First-principles data

MoBaP2O8 (C2/m), biaxially strained by +1% in the (001) plane
functional: PBEsol
unit-cell parameter a: 8.479 Å
b-axis length: 5.319 Å
cell parameter along the c axis: 7.699 Å
mass density: 4.056 g cm⁻³
average nearest-neighbour interatomic distance: 1.681 Å
minimum first-shell distance around P: 1.519 Å
measured: MoBaP2O8 (C2/m): a = 8.178, b = 5.278, c = 7.802 Å (2 K, high-resolution neutron powder diffraction, on the paper's own axes)